DFT results

Calculations on epsilon-CoSi with r²SCAN yield a melting temperature of 1941 K. In the lab, it shows a melting point of 1733 K.
Calculations on Fe$_{5}$Co$_{3}$Pt$_{2}$ in P4/mmm (using the Fe$_{5}$Co$_{3}$Ni$_{2}$ cell parameters) with r²SCAN yield a net magnetization of 2.02 μB per atom.
With MACE-MPA-0 (machine-learned potential), we obtain for BaSrZr2O6 in Amm2 (-1% biaxial strain in the (001) plane) an elastic strain energy of 2.712 meV/atom and an average in-plane stress (σ$_{xx}$ + σ$_{yy}$)/2 (tensile > 0) of -2.917 GPa.
With PBEsol, we obtain for AuAg2Sn in Fm-3m (on the lattice of LiAg2Sn) a mean density of states in a window of roughly ±0.2 eV centred on E$_{F}$ of 0.256 states/eV per atom, a Fermi-surface average of v$_{F}$ of 11.38 10⁵ m/s, a C$_{11}$ of 127.3 GPa, a C$_{12}$ of 145.7 GPa and a C$_{44}$ of 55.56 GPa.
Calculations on TaWC$_{2}$ in P4/mmm with PBE yield a mean density of states in a window of roughly ±0.4 eV centred on E$_{F}$ of 0.432 states/eV per atom and a total energy with respect to the R-3m-ordered phase of 14.17 meV/atom.
With PBE, we obtain for HfSiC2 in P3m1 a m$_{e}$* of 0.60 m_0.
With PBEsol, we obtain for a 2D sheet of PbPS$_{3}$ a heat of formation of -0.40 eV atom⁻¹.
With PBE, we obtain for YTaO$_{4}$ in I-4m2 a harmonic average of the effective mass of holes over crystal directions of 2.916 m_0.
With LDA, we obtain for alpha-MoTe$_{2}$ (uniaxially strained by +3.6% along [1-100]) a m$_{e}$* of 0.49 m_0.
With PBE, we obtain for MgHgS2 in R3m (remark: doubtful) a total (electronic + ionic) dielectric constant of 13.1.
Calculations on NbN in Fm-3m with PBEsol yield a Poisson's ratio (Hill) of 0.319, a longitudinal acoustic velocity (polycrystalline average) of 7.836 km s⁻¹, an aggregate shear-wave velocity V$_{S}$ of 4.039 km s⁻¹ and a θ$_{D}$ from the mean sound velocity of 616.0 K. Experiment gives it a Poisson's ratio of 0.26 (sound velocity) and a Debye temperature of 363 K (calorimetric, heat capacity). Experiment gives NbN (hexagonal epsilon-NbN, P63/mmc) a longitudinal speed of sound of 8.77 km/s (ceramic, 300 K, ultrasonic interferometry) and a transverse speed of sound of 4.91 km/s (ceramic, 300 K, ultrasonic interferometry).
With PBEsol, we obtain for HfNb$_{2}$CN$_{2}$ in P3m1 a mean density of states in a window of roughly ±0.2 eV centred on E$_{F}$ of 0.414 states/eV per atom.